- GeC (P-6m2, No. 187), biaxial ε∥ = -2%, (0001) plane: GFN1-xTB (tight binding) lowest Γ-point phonon frequency excluding acoustic modes (imaginary reported as negative) 93.24 cm-1
- BaPbO3 (C2/m, No. 12): r2SCAN formation enthalpy -1.82 eV per atom
- Ga6P2AsSb3 (P3m1, No. 156), under uniaxial strain of +1.2% in the [0001] direction: LC-ωPBE computed minimum direct band gap 4.408 eV
- Sn3GeO4 (R3, No. 146): r2SCAN V/N 17.2 Å³/atom
- Bi2O2Se (I4/mmm, No. 139), biaxial ε∥ = +2%, (100) plane: LDA V/N 18.6 Å³/atom [lab value: unstrained Bi2O2Se (I4/mmm): volume 18.49 Å³/atom (diffraction)]
- SnMoS3Te (P3m1, No. 156): rVV10 V/N 22.6 Å³/atom
- La2LuScO6 (P-6m2): TASK hole conductivity effective mass (directional harmonic mean) 1.737 mₑ
- AgInGeTe2S2 (C2): MS-B86bl (remark: doubtful) hole conductivity effective mass (directional harmonic mean) 0.374 mₑ